Computed values

| compound | space group | system | method | volume [Å³/atom] | experiment |
|---|---|---|---|---|---|
| orthorhombic Cd1 Na1 Sb1 | Pnma | (001) biaxial strain, ε = -0.8% | GGA-PBEsol | 26.1 | - |
| Ba2ZrTiO6 | Pmm2 | - | PBEsol+U | 13.8 | - |
| WMoS2Se2 | Pm | -0.5% biaxial strain in the (001) plane | GFN1-xTB (tight binding) | 18.1 | - |
| Ti2MoN3 | I4/mmm | at 4 GPa | PET-MAD-S 1.6 (machine-learned potential) | 9.5 | - |
| rhombohedral Co1 Ni1 O2 | R-3m | - | PET-OMat-S (machine-learned potential) | 9.7 | - |
| trigonal Fe1 Ni2 Pt1 | P-3m1 | - | EAM (force field) | 11.8 | - |
| trigonal Se | - | - | PBE+D3(BJ) | 24.2 | volume 27.26 Å³/atom (diffraction) |
| triclinic Cu1 F6 K1 Mn1 | P-1 | - | PBE+U | 16.1 | - |